crystal, space group, system, functional, remark, result, expt.
amorphous InGaZnO4 of low density (5.53 g/cm³), -, "Ga atom (bonded to 4 O; 2.60 Å from the defect) at an O vacancy (charge 0; the missing O was bonded to 1 In, 1 Ga and 1 Zn; nearest metals Zn at 2.2 Å, In at 2.2 Å, Ga at 2.6 Å, Zn at 3.2 Å and Zn at 3.3 Å)", LAK on r2SCAN geometries, such values missed their lab check; a learned potential made the glass; it may ionize in a larger cell, C_Q(⁷¹Ga) 19.5 MHz, -
"initially bare Mo(100), after adsorbing 15.2 S per nm²", -, "removal of one surface atom as Mo(g), 0.79 nm² cell", r2SCAN+rVV10, "not checked against measurements; a rebuilt layer, which a real surface needn't reach; an upper bound; r2SCAN+rVV10's magnetism here may be an artefact", "E_rem, lowest value among the sites found, any ligands sourced from the surface 7.13 eV", -
α-cristobalite SiO₂(101) with a surface NH₂ density of 4.9 nm⁻², -, "reaction N-H* + SiCl4 → N-SiCl3* + HCl (first ligand exchange), calculated in a cell of 1.63 square nanometers", rev-vdW-DF2//r2SCAN+rVV10, "r2SCAN+rVV10 missed its lab check on barriers; the surface is metastable, as it has a lower form", E_a (from the adsorbed state) 0.28 eV; energy of the activated complex with the isolated reactants taken as zero -0.12 eV; reverse barrier from the adsorbed products 0.13 eV; overall ΔE‡ including the desorption step (greatest rise from any state to any that follows it) 0.35 eV, -
monoclinic HfO₂, -, substitutional beryllium on the hafnium site, DFT-r2SCAN, -, number of singly occupied orbitals in the +2 charge state 0.0; number of singly occupied orbitals in the +1 charge state 1; number of singly occupied orbitals in the 0 charge state 0.0; number of singly occupied orbitals in the -1 charge state 1; number of singly occupied orbitals in the -2 charge state 0.0, -
gas-phase dissociative ionization e⁻ + GeCl2(py) → GeCl(py)⁺ + Cl + 2 e⁻, -, py: pyridine, B2GP-PLYP-D3(BJ)//ωB97X-D3(BJ), not checked against measurements, thermochemical onset at 0 K 9.81 eV, -
the reaction tmm* + O* → CH2C(CH)CH2* + OH* on Ru(10-15), -, tmm: trimethylenemethane, rev-vdW-DF2, not checked against measurements, reaction energy with each species adsorbed separately 0.08 eV, -
the head-to-tail 90° domain wall on (101) in polar orthorhombic (Pca21) Hf0.5Zr0.5O2, -, "a twin that exchanges a and c, by the operation (c,b,a), cations ordered in planes that alternate along b", r2SCAN+rVV10, not checked against measurements, "theoretical bandgap (of a single domain, on the supercell's k-mesh) 4.56 eV; theoretical bandgap (with the walls, on the supercell's k-mesh) 4.51 eV; VBM energy measured from the VBM of a single domain 0.02 eV; conduction band minimum relative to that of a single domain -0.04 eV; size of the potential step across the wall 0.21 eV", -
IrSi, "Pnma, orthorhombic", "(102) facet, outer planes as cut: Si/Ir/Si/Si at depths of 0.0/0.3/0.4/0.7 Å, axes: 5.6 × 3.3 × 6.3 Å", r2SCAN+rVV10//rev-vdW-DF2, not checked against measurements, electron work function 4.90 eV, IrSi (Pnma): work function = 5.08 eV (photoemission in UHV)
vitreous TiO₂, -, "reaction Ti-O + NH3 → Ti-NH2 + H-O of one molecule with one Ti-O bond, a single 1.79 Å bond, picked for its low product energy, between the attacked Ti (bound to 5 O) and the leaving O (bound to 2 Ti, bond angle 138°)", r2SCAN+rVV10, a learned potential made the glass; other bonds change too; the attacked bond doesn't fully break, "zero-point correction to E_TS, with the free gas and the empty glass as reference -0.03 eV; ZPE correction to ΔE_rxn (relative to the separated gas molecule and glass) 0.10 eV", -
alpha-Al₂O₃, "R3̄c, rhombohedral", "substitutional copper on the aluminum site, 1×10^20 uncharged defects per cm³, each with 2 unpaired electrons, mean over directions", HSE06 (partly with r2SCAN force constants) + T-matrix and Boltzmann transport, the same calculation in r2SCAN missed its lab check; leaves out scattering by the defect's spin or reorientation, relative decrease in lattice thermal conductivity κ_L at room temperature 11 %; additional thermal resistivity at room temperature 3.2 m K/kW, -
the reaction TiCpCl3* → TiCpCl2* + Cl* on Si-terminated C54-TiSi2(111) precovered with 18.4 Si per nm², -, 1.36 nm² cell, r2SCAN+rVV10//rev-vdW-DF2, "the same calculation in rev-vdW-DF2 missed its lab check on clean surfaces' barriers; the surface itself rearranges; the layer rearranges into a lower form than its reference; an adsorbed state may be short-lived; the layer is metastable; only an estimate, as no saddle converged; a reactant or product has no intact minimum", activation energy of the reverse reaction from the separately adsorbed products 1.33 eV, -
amorphous In-Ga-Zn oxide (In:Ga:Zn = 1:3:6), -, "Ga atom (bonded to 4 O; 3.13 Å from the defect) at interstitial H (charge -1; as H on metal; nearest metals Ga at 1.6 Å, In at 2.4 Å, Zn at 2.9 Å, Ga at 2.9 Å and Ga at 3.0 Å)", DFT-r2SCAN, such values missed their lab check; a learned potential made the glass; usually not the lowest form at this charge, C_Q(⁷¹Ga) 22.5 MHz; EFG tensor asymmetry 0.47, -
a proton bound to O at the 180° domain wall on (010) in polar orthorhombic (Pca21) HfO2, -, "with the tetragonal pattern kept and the polar layers in register, charge +1, defect at (0.25, 0.75, 0.25) of the non-polar parent's cell, 3-fold O site, one defect per 53 Å² of wall", LDA on r2SCAN+rVV10 geometries, "not checked against measurements; the proton changes its anion as the wall passes; a lower form on the path isn't counted; uncorrected for its images' field, which can attract the wall", defect–domain-wall binding energy (positive = attractive) -0.008 eV, -
elementary step CH₂CHCH₂* + O* → CH₂CCH₂* + OH* on Ir(111), -, -, r2SCAN+rVV10//rev-vdW-DF2, not checked against measurements, reaction energy with each species adsorbed separately 0.18 eV, -
gas-phase dissociative ionization e⁻ + NHMe → NMe⁺ (rearranged) + H + 2 e⁻, -, parent molecule: methylaminyl radical, CCSD(T)//ωB97X-D3(BJ), not checked against measurements, thermochemical onset at 0 K 11.18 eV, -
diamond cubic Si, Fd-3m, "vacancy of Si next to interstitial F, net spin 0 μB at charge +1 and 1 μB at charge 0", DFT-HSE06, -, donor level (+1/0) above E_v 0.37 eV; donor level (+1/0) below E_c 0.77 eV, -